{"compound": "Cs2SrMnI6", "space_group": "Fm-3m, #225", "method": "HSEsol", "calculated band-gap energy [eV]": 3.8}
{"compound": "Mg2Pb2SnS5", "space_group": "R3m, #160", "system": "under an applied pressure of 2 GPa", "method": "HSE06 hybrid DFT", "calculated band-gap energy [eV]": 0.6}
{"compound": "molybdenum mononitride", "space_group": "P63/mmc, #194", "method": "TPSS", "calculated band-gap energy [eV]": 0.0, "observed": "MoN (P63mc): band gap = 0 eV (a metal, no gap)"}
{"compound": "ordered Mg0.25Zn0.75S0.5Te0.5", "space_group": "Pm, #6", "method": "optB88-vdW", "calculated band-gap energy [eV]": 0.6}
{"compound": "SrBiAsO6", "space_group": "P312", "system": "+2.4% biaxial strain in the (0001) plane", "method": "DFT (PBEsol)", "calculated band-gap energy [eV]": 1.3}
{"compound": "Cd4MnSe2Te3", "space_group": "Imm2, #44", "method": "DFT (PBEsol)", "remark": "not the ground state; doubtful: the gap is so narrow that the bands may be crossed or inverted", "calculated band-gap energy [eV]": 0.1}
{"compound": "ordered Al1.5Ga0.5S1.5Se1.5", "space_group": "R3, #146", "method": "HSE06 hybrid DFT", "calculated band-gap energy [eV]": 2.0}
{"compound": "Li2InAlSeS3", "space_group": "P1", "system": "+1.6% biaxial strain in the (001) plane", "method": "HSE06 hybrid DFT", "calculated band-gap energy [eV]": 3.7}